YZr2N3 [P-3m1, No. 164] was studied in r2SCAN, harmonic, where its lowest optical phonon at Γ (negative if imaginary) by r2SCAN equals 140 cm⁻¹, its highest phonon at Γ without the LO shift by r2SCAN equals 484 cm⁻¹, its lowest phonon among the waves that double the cell (negative if imaginary) by r2SCAN equals 91 cm⁻¹, its most imaginary phonon (negative, or 0 if there is none) by r2SCAN equals 0 cm⁻¹, its top of the phonon spectrum by r2SCAN equals 523 cm⁻¹ and its mean phonon frequency by r2SCAN equals 324 cm⁻¹.
When LiI (Fm-3m) is measured, the highest zone-centre phonon is 144 cm⁻¹ (film, far-infrared transmission). NaCl-type LiI was studied in r2SCAN, harmonic, where its lowest optical phonon at Γ (negative if imaginary) by r2SCAN equals 125 cm⁻¹, its highest phonon at Γ without the LO shift by r2SCAN equals 125 cm⁻¹, its lowest phonon among the waves that double the cell (negative if imaginary) by r2SCAN equals 47 cm⁻¹, its most imaginary phonon (negative, or 0 if there is none) by r2SCAN equals 0 cm⁻¹, its top of the phonon spectrum by r2SCAN equals 304 cm⁻¹ and its mean phonon frequency by r2SCAN equals 118 cm⁻¹.
CdIn2SiAs4 [I-42m, No. 121] was studied in r2SCAN, harmonic, where its lowest optical phonon at Γ (negative if imaginary) by r2SCAN equals 52 cm⁻¹, its highest phonon at Γ without the LO shift by r2SCAN equals 372 cm⁻¹, its lowest phonon among the waves that double the cell (negative if imaginary) by r2SCAN equals 44 cm⁻¹, its most imaginary phonon (negative, or 0 if there is none) by r2SCAN equals 0 cm⁻¹, its top of the phonon spectrum by r2SCAN equals 389 cm⁻¹ and its mean phonon frequency by r2SCAN equals 170 cm⁻¹.
B2 ScAl [Pm-3m, No. 221] was studied in r2SCAN, harmonic, where its lowest optical phonon at Γ (negative if imaginary) by r2SCAN equals 294 cm⁻¹, its highest phonon at Γ without the LO shift by r2SCAN equals 294 cm⁻¹, its lowest phonon among the waves that double the cell (negative if imaginary) by r2SCAN equals 58 cm⁻¹, its most imaginary phonon (negative, or 0 if there is none) by r2SCAN equals 0 cm⁻¹, its top of the phonon spectrum by r2SCAN equals 350 cm⁻¹ and its mean phonon frequency by r2SCAN equals 221 cm⁻¹.
Within r2SCAN, harmonic, SnNbS2 [P6_3/mmc, No. 194] is found to have a lowest optical phonon at Γ (negative if imaginary) by r2SCAN of 24 cm⁻¹, a highest phonon at Γ without the LO shift by r2SCAN of 418 cm⁻¹, a lowest phonon among the waves that double the cell (negative if imaginary) by r2SCAN of 14 cm⁻¹, a most imaginary phonon (negative, or 0 if there is none) by r2SCAN of 0 cm⁻¹, a top of the phonon spectrum by r2SCAN of 420 cm⁻¹ and a mean phonon frequency by r2SCAN of 217 cm⁻¹.
Within r2SCAN, harmonic, Th3TlC2 [P63/mmc] is found to have a lowest optical phonon at Γ (negative if imaginary) by r2SCAN of 20 cm⁻¹, a highest phonon at Γ without the LO shift by r2SCAN of 396 cm⁻¹, a lowest phonon among the waves that double the cell (negative if imaginary) by r2SCAN of 12 cm⁻¹, a most imaginary phonon (negative, or 0 if there is none) by r2SCAN of 0 cm⁻¹, a top of the phonon spectrum by r2SCAN of 403 cm⁻¹ and a mean phonon frequency by r2SCAN of 172 cm⁻¹.
rock-salt LuTe [Fm-3m] was studied in r2SCAN, harmonic, where its lowest optical phonon at Γ (negative if imaginary) by r2SCAN equals 146 cm⁻¹, its highest phonon at Γ without the LO shift by r2SCAN equals 146 cm⁻¹, its lowest phonon among the waves that double the cell (negative if imaginary) by r2SCAN equals -30 cm⁻¹, its most imaginary phonon (negative, or 0 if there is none) by r2SCAN equals -30 cm⁻¹ and its top of the phonon spectrum by r2SCAN equals 153 cm⁻¹.
Within r2SCAN, harmonic, NiRu3Ga4 [Pmmm] is found to have a lowest optical phonon at Γ (negative if imaginary) by r2SCAN of 80 cm⁻¹, a highest phonon at Γ without the LO shift by r2SCAN of 287 cm⁻¹, a lowest phonon among the waves that double the cell (negative if imaginary) by r2SCAN of 54 cm⁻¹, a most imaginary phonon (negative, or 0 if there is none) by r2SCAN of 0 cm⁻¹, a top of the phonon spectrum by r2SCAN of 293 cm⁻¹ and a mean phonon frequency by r2SCAN of 173 cm⁻¹.
BiSc6S4 [Cmcm] was studied in r2SCAN, harmonic, where its lowest optical phonon at Γ (negative if imaginary) by r2SCAN equals 47 cm⁻¹, its highest phonon at Γ without the LO shift by r2SCAN equals 390 cm⁻¹, its lowest phonon among the waves that double the cell (negative if imaginary) by r2SCAN equals 25 cm⁻¹, its most imaginary phonon (negative, or 0 if there is none) by r2SCAN equals 0 cm⁻¹, its top of the phonon spectrum by r2SCAN equals 391 cm⁻¹ and its mean phonon frequency by r2SCAN equals 212 cm⁻¹.
Within r2SCAN, harmonic, Au2ZrAl [Fm-3m, No. 225] is found to have a lowest optical phonon at Γ (negative if imaginary) by r2SCAN of 82 cm⁻¹, a highest phonon at Γ without the LO shift by r2SCAN of 196 cm⁻¹, a lowest phonon among the waves that double the cell (negative if imaginary) by r2SCAN of -17 cm⁻¹, a most imaginary phonon (negative, or 0 if there is none) by r2SCAN of -17 cm⁻¹ and a top of the phonon spectrum by r2SCAN of 235 cm⁻¹.
Within r2SCAN+rVV10, harmonic, Sr3Y4O9 [R32, No. 155] is found to have a lowest optical phonon at Γ (negative if imaginary) by r2SCAN of -54 cm⁻¹, a highest phonon at Γ without the LO shift by r2SCAN of 663 cm⁻¹, a lowest phonon among the waves that double the cell (negative if imaginary) by r2SCAN of -55 cm⁻¹, a most imaginary phonon (negative, or 0 if there is none) by r2SCAN of -55 cm⁻¹ and a top of the phonon spectrum by r2SCAN of 664 cm⁻¹.